Simulation summary

At the DFT-HSE06 level, CsK2Ag3C6 (space group C2/m) shows a volume of 27.2 Å³/atom.
At the r2SCAN+SOC level, CrRu5Si4 (space group P4/mmm) (remark: not the ground state) shows a net moment of 0.25 μB/atom.
At the DFT-r2SCAN level, RbIF6 (space group R-3m) shows an energy of formation of -2.09 eV/atom.
At the DFT-HSE06 level, FrAgSnCl2F4 (space group C2) ((001) biaxial strain, ε = +0.8%) shows a computed smallest direct gap of 4.387 eV.
According to PBEsol+DMFT, MnAl2TiO6 (space group R3) ((0001) biaxial strain, ε = -1%) (remark: not the ground state) has a largest lasting moment of a d shell in the paramagnet of 4.813 μB and a largest instantaneous moment of a d shell of 4.832 μB.
According to RS-DDH, C6H14Cl2N2O2Zn (space group P-1) (at 6 GPa) has a computed band gap of 6.87 eV.
According to DFT-PBEsol, Sc3PtGa5 (space group P-62m) has an energy of formation of -0.83 eV/atom.
According to DFT-HSE06, SrCu2GeS4 (space group P3221) (+3% axial strain in the [11-20] direction) has a computed smallest direct gap of 2.473 eV.
At the rev-vdW-DF2 level, VSeS (space group Pm) (ferromagnetic) shows a net moment of 0.11 μB/atom.
At the BLYP level, MnFe2Sn (space group P4/mmm) (remark: doubtful: it includes the strain energy of another functional's geometry) shows an energy of formation of 0.37 eV/atom.
At the MS-PBEl level, carbon disulfide (space group Pa-3) (external pressure of 1.5 GPa) shows a computed band gap of 3.16 eV.
At the vdW-DF level, La3MnAlS7 (space group P63) (nonmagnetic calculation) (remark: doubtful: it includes the strain energy of another functional's geometry) shows an energy relative to the ferromagnetic start of 1206 meV per Mn atom.
According to rev-vdW-DF2, ordered Hf0.8Zr0.2S1.8Se0.2 (space group P3m1) has an energy of formation of -1.69 eV/atom.
At the MACE-MPA-0 (machine-learned potential) level, Mn2HfWO8 (space group Cmmm) shows a shear modulus (Hill average) of 73.65 GPa, a Young's modulus (Hill average) of 192.3 GPa, a Poisson's ratio (Hill average) of 0.306, a longitudinal speed of sound in a polycrystal of 6.166 km/s, a transverse speed of sound in a polycrystal of 3.263 km/s and an elastic Debye temperature of 474.2 K.
At the PBEsol+DMFT level, MnNi6Hg (space group P4/mmm) shows a largest lasting moment of a d shell in the paramagnet of 3.381 μB and a largest instantaneous moment of a d shell of 3.577 μB.
At the DFT-PBEsol level, Zr3NbAl2C2 (space group P-3m1) shows an energy of formation of -0.67 eV/atom.
At the SOGGA level, NiCo3B2 (space group Fmm2) shows a density of states within about 0.2 eV of the Fermi level of 1.237 states/eV per atom, a spin polarisation near the Fermi level of -54.68 % and a largest spin moment on one atom of 0.882 μB.
According to HSE12s, Fe3CoPtNi7 (space group Pmmm) ((001) biaxial strain, ε = -1%) has a net moment of 1.54 μB/atom.
According to vdW-DF-cx, CsPdO6Br (space group P312) ((11-20) biaxial strain, ε = +0.75%) has an energy relative to the unstrained cell of 0.486 meV/atom and a mean in-plane stress, positive in tension of 0.712 GPa.
At the DFT-PBEsol level, Ti3Cu4 (space group I4/mmm) ((001) biaxial strain, ε = -2.4%) (remark: doubtful) shows a mean in-plane stress, positive in tension of -4.994 GPa.
At the DFT-PBEsol level, BaVO2H (space group P4/mmm) shows an energy of formation of -2.04 eV/atom.
According to DD-RSH-CAM, CdCr2GeO6 (space group R3) has a computed band gap of 5.08 eV.
At the DFT-HSE06 level, AgAlSiS4 (space group I-4) shows a volume of 22.3 Å³/atom.
At the r2SCAN+D3(BJ) level, spinel magnesium orthogermanate (remark: doubtful) shows a hole mass (harmonic mean over directions) of 0.953 m_e.
According to DFT-r2SCAN, Ag2ZnSnS3Te (space group Cm) (remark: doubtful) has a hole mass (harmonic mean over directions) of 0.256 m_e.
According to MACE-MPA-0 (machine-learned potential), La3Se2S (space group Immm) has a volume of 27.3 Å³/atom.
According to GFN1-xTB (tight binding), InAlP2 (space group P3m1) has a volume of 23.9 Å³/atom.
At the SevenNet-0 (machine-learned potential) level, indium niobate (space group P21212) shows an energy relative to the P2/c order of 64.46 meV/atom.
At the WC level, BaAuAl (space group Pnma) (remark: doubtful: it includes the strain energy of another functional's geometry) shows an energy of formation of -0.55 eV/atom.
Measurements on unstrained TiB2 (P6/mmm) find a volume of 8.59 Å³/atom (diffraction). At the PET-OMat-S (machine-learned potential) level, hexagonal titanium diboride (+1.2% axial strain in the [11-20] direction) shows a volume of 8.6 Å³/atom.
According to mBEEF, rubidium niobate (space group R3m) (constrained to the KNbO3 lattice) has a computed band gap of 3.28 eV.
In experiments on unstrained HfRu (Pm-3m), the volume is 16.90 Å³/atom (diffraction). At the DFT-PBEsol level, B2 HfRu (space group Pm-3m) (+3% uniaxial strain along [111]) shows a volume of 16.6 Å³/atom.